PET-MAD-S 1.6 (machine-learned potential) gives cubic Mg4Te3Se in Pm-3m, no. 221 a volume of 25.0 Å3/atom. PBEsol+D3(BJ) predicts that hexagonal LiO in P-6m2, no. 187 (12 GPa) has a theoretical energy band gap of 1.49 eV. Measurements on LiO (P63/mmc) at ambient pressure find an optical gap of 3.0 eV (powder, 295 K, UV/Vis diffuse reflectance). mBEEF gives half-Heusler PtTiGe (+1.6% (001) biaxial strain, out-of-plane dimension fixed) a theoretical smallest valence-to-conduction band gap at the same k-point of 1.880 eV. rigid-ion Morse (force field) predicts that anticotunnite Li2O (uniaxially strained by -1% along [010]) has a strain-induced change in total energy of 0.299 meV/atom and a stress along the uniaxial loading direction (positive for tension) of -1.262 GPa. DFT (r2SCAN) gives rhombohedral CsCa2NaCl6 in R3, no. 146 (same cell size and shape as NaSr2CsCl6) (remark: without LO-TO splitting) an ω_max(Γ) of 230 1/cm. DFT (r2SCAN) gives orthorhombic CoWVTi in Imm2, no. 44 a volume of 13.6 Å3/atom. DFT (r2SCAN) predicts that PdRuF6 in R-3 (-1% biaxial strain in the (0001) plane) has a lowest q = 0 optical phonon frequency ν_opt (minus sign if imaginary) of -849.8 1/cm. SOGGA11 gives monoclinic Pt2AlSi2 in C2/m, no. 12 a volume of 16.3 Å3/atom. DFT (PBEsol) gives moganite (SiO2) in C2/c, no. 15 (+1.5% isotropic strain within the (100) plane) a lowest q = 0 optical phonon frequency ν_opt (minus sign if imaginary) of 51.09 1/cm, a mean high-frequency relative permittivity of 2.420 and a directionally averaged long-wavelength refractive index of 1.556. In the lab, unstrained SiO2 (quartz, P3121) shows a refractive index of 1.54 (at 633 nm). In the lab, unstrained SiO2 (α-quartz, P3121) shows an electronic permittivity of 2.4. hybrid DFT (HSE06) gives tetragonal MgCs2H4 in I4/mmm, no. 139 (+1.6% strain along the [100] axis, no transverse cell relaxation) a lowest q = 0 optical phonon frequency ν_opt (minus sign if imaginary) of 59.49 1/cm. DFT (r2SCAN) predicts that SrCa2Cd3Se6 in C2 has a reciprocal of the direction-averaged inverse hole effective mass of 0.562 m_0 and a largest normal-mode wavenumber at the simulation cell's Brillouin-zone center of 211.4 1/cm. DFT (r2SCAN) gives Cd3Cu in Pmm2 (on the lattice of Ag3Cu) an e-ph coupling constant of 0.220 and a conduction-electron mean free path at 300 K of 28.50 nm. r²SCAN+rVV10 predicts that MoAs2 in C2/m has a density of states N(E) averaged over approximately EF ± 0.2 eV of 0.329 states/eV per atom. DFT (PBEsol) predicts that Y2SSe2 in Immm has a volume of 26.8 Å3/atom. WC predicts that SnGe5N8 in F-43m (+1.6% biaxial strain in the (001) plane, other dimensions held) has a theoretical energy band gap of 1.36 eV. TM gives tetragonal AgV in P4/nmm, no. 129 a theoretical energy band gap of 0.00 eV.